First-principles data

orthorhombic AlGaPSb in I212121, orthorhombic / PBE (remark: without LO-TO splitting) / highest zone-center phonon 369 cm-1
CdZnSSe in P3m1, at 6 GPa / MACE-MPA-0+D3(BJ) (machine-learned potential) (remark: without LO-TO splitting) / highest zone-center phonon 315 cm-1
CdMgSSe in P3m1, +1.5% biaxial strain in the (0001) plane, other dimensions held / PBE (remark: without LO-TO splitting) / highest zone-center phonon 308 cm-1
hexagonal tungsten disilicide in P6222, hexagonal, +2% (11-20) biaxial strain / r2SCAN (remark: without LO-TO splitting) / highest zone-center phonon 407 cm-1 [expt.: WSi2 (I4/mmm): highest zone-centre phonon = 450 cm⁻¹ (film, Raman scattering)]
Ti4CN3 in Pm-3m, at 2.5 GPa / PET-MAD-S 1.6 (machine-learned potential) (remark: without LO-TO splitting) / highest zone-center phonon 578 cm-1
cubic TiSiO4 (titanium orthosilicate) in F-43m, cubic / PBEsol (remark: without LO-TO splitting) / highest zone-center phonon 1070 cm-1
moganite (silica) / PBEsol (remark: without LO-TO splitting) / highest zone-center phonon 1176 cm-1 [expt.: SiO2 (rutile (stishovite), P42/mnm): highest zone-centre phonon = 967 cm⁻¹ (Raman scattering)]
zinc blende ZnSe, +3.6% (001) biaxial strain / PBEsol (remark: without LO-TO splitting) / highest zone-center phonon 200 cm-1 [expt.: unstrained ZnSe (zinc blende, F-43m): highest zone-centre phonon = 205 cm⁻¹ (powder, 300 K, Raman scattering)]